Computed values

ordered InSe0.5S0.5 (R3m, rhombohedral), +1.12% shear strain between [1-100] and [0001]; PBE+D3(BJ) (remark: without LO-TO splitting); highest-frequency Γ mode without LO–TO splitting: 261 cm-1
ZrPbO2Se (P4/mmm, tetragonal), at 5 GPa; DFT-PBEsol (remark: without LO-TO splitting); highest-frequency Γ mode without LO–TO splitting: 462 cm-1
BiNbLi2O6 (R3, rhombohedral); DFT (LDA) (remark: without LO-TO splitting); highest-frequency Γ mode without LO–TO splitting: 728 cm-1
ordered Si0.5Ge0.25Sn0.25 (P3m1, trigonal), +1% biaxial strain in the (0001) plane; DFT-PBE (remark: without LO-TO splitting); highest-frequency Γ mode without LO–TO splitting: 366 cm-1
zinc-blende CdTe (F-43m), +3% shear strain between [110] and [001]; DFT (LDA) (remark: without LO-TO splitting); highest-frequency Γ mode without LO–TO splitting: 152 cm-1; vs experimental value: unstrained CdTe (F-43m): highest zone-centre phonon = 141 cm⁻¹ (Raman scattering)
WTi (Cmmm, orthorhombic), -2% biaxial strain in the (001) plane; PET-OMat-S (machine-learned potential) (remark: without LO-TO splitting); highest-frequency Γ mode without LO–TO splitting: 221 cm-1
GeSi2 (I-4m2), +1% biaxial strain in the (001) plane; DFT (LDA) (remark: without LO-TO splitting); highest-frequency Γ mode without LO–TO splitting: 474 cm-1
YScN2 (P4/mmm), +1.8% shear strain between [001] and [110]; WC (remark: without LO-TO splitting); highest-frequency Γ mode without LO–TO splitting: 525 cm-1
CsCl-type ruthenium monosilicide (Pm-3m, cubic), +3% biaxial strain in the (110) plane; DFT-r2SCAN (remark: without LO-TO splitting); highest-frequency Γ mode without LO–TO splitting: 270 cm-1
CuSrN (P63/mmc, hexagonal); vdW-DF2 (remark: without LO-TO splitting); highest-frequency Γ mode without LO–TO splitting: 248 cm-1
TaBiMg2N4 (I-4m2, tetragonal); PET-OMat-S (machine-learned potential) (remark: without LO-TO splitting); highest-frequency Γ mode without LO–TO splitting: 498 cm-1
AlSc4InN6 (C2/m); MACE-MPA-0+D3(BJ) (machine-learned potential) (remark: without LO-TO splitting); highest-frequency Γ mode without LO–TO splitting: 639 cm-1
ScHO2 (Cmc21), at 4 GPa; rev-vdW-DF2 (remark: without LO-TO splitting); highest-frequency Γ mode without LO–TO splitting: 2900 cm-1
PbGeBr4 (C2/m, monoclinic); DFT-PBE (remark: without LO-TO splitting); highest-frequency Γ mode without LO–TO splitting: 115 cm-1
ordered Sc0.5Ga0.5N (R-3m, rhombohedral); DFT-PBE (remark: without LO-TO splitting); highest-frequency Γ mode without LO–TO splitting: 622 cm-1
Ge2SiC (Pmm2, orthorhombic), -1% uniaxial strain along [010]; DFT-PBE (remark: without LO-TO splitting); highest-frequency Γ mode without LO–TO splitting: 735 cm-1
TeSe3 (P4/mmm), +1.6% uniaxial strain along [001], other dimensions held; DFT-r2SCAN (remark: without LO-TO splitting); highest-frequency Γ mode without LO–TO splitting: 157 cm-1
Co2PdNi (Cmmm); MACE-MPA-0 (machine-learned potential) (remark: without LO-TO splitting); highest-frequency Γ mode without LO–TO splitting: 259 cm-1
BiTeCl (P63mc), +2% biaxial strain in the (0001) plane; revPBE+D3(BJ) (remark: without LO-TO splitting); highest-frequency Γ mode without LO–TO splitting: 198 cm-1
PbCu2MgTe4 (I-4, tetragonal); PET-MAD-S 1.6 (machine-learned potential) (remark: without LO-TO splitting); highest-frequency Γ mode without LO–TO splitting: 257 cm-1
ordered Hg0.5Zn0.5Te (P-4m2, tetragonal); PET-MAD-S 1.6+D3(BJ) (machine-learned potential) (remark: without LO-TO splitting); highest-frequency Γ mode without LO–TO splitting: 179 cm-1
PbFCl-type calcium hydride bromide, -1% biaxial strain in the (001) plane; revPBE+D3(BJ) (remark: doubtful: it relaxed to a cell whose proportions differ from the given one's by over 8%; without LO-TO splitting); highest-frequency Γ mode without LO–TO splitting: 1028 cm-1
wurtzite magnesium oxide, -3% biaxial strain in the (11-20) plane; DFT-PBEsol (remark: without LO-TO splitting); highest-frequency Γ mode without LO–TO splitting: 561 cm-1; vs experimental value: unstrained MgO (rocksalt, Fm-3m): highest zone-centre phonon = 401 cm⁻¹ (powder, IR absorption)
ordered PbSe0.5Te0.5 (P-4m2, tetragonal); DFT-PBE (remark: without LO-TO splitting); highest-frequency Γ mode without LO–TO splitting: 117 cm-1
lanthanum copper oxyselenide (LaCuOSe) (P4/nmm, tetragonal), -2.4% biaxial strain in the (001) plane; DFT-PBEsol (remark: without LO-TO splitting); highest-frequency Γ mode without LO–TO splitting: 466 cm-1
AlSb, sheet; DFT-r2SCAN (remark: without LO-TO splitting); highest-frequency Γ mode without LO–TO splitting: 315 cm-1
wurtzite MgTe (P63mc), +2% biaxial strain in the (0001) plane, other dimensions held; DFT-PBE (remark: without LO-TO splitting); highest-frequency Γ mode without LO–TO splitting: 242 cm-1
PtS2 (P-3m1); PBE+D3(BJ) (remark: without LO-TO splitting); highest-frequency Γ mode without LO–TO splitting: 331 cm-1; vs experimental value: PtS2 (P-3m1): highest zone-centre phonon = 343 cm⁻¹ (film, Raman)
TaZnNdCaO6 (F-43m, cubic); SevenNet-l3i5 (machine-learned potential) (remark: without LO-TO splitting); highest-frequency Γ mode without LO–TO splitting: 845 cm-1
ordered Nb0.5Ta0.5C (P4/mmm, tetragonal), on the lattice of VTaC2; PET-OMat-S (machine-learned potential) (remark: without LO-TO splitting); highest-frequency Γ mode without LO–TO splitting: 677 cm-1
hafnium nitride bromide (HfNBr), sheet, +2% biaxial strain in its plane; PET-OMat-S+D3(BJ) (machine-learned potential) (remark: without LO-TO splitting); highest-frequency Γ mode without LO–TO splitting: 627 cm-1
potassium fluorotitanate (K2TiF6) (P-3m1, trigonal); DFT-PBEsol (remark: without LO-TO splitting); highest-frequency Γ mode without LO–TO splitting: 591 cm-1; vs experimental value: highest zone-centre phonon = 614 cm⁻¹ (trigonal, powder, Raman and INS)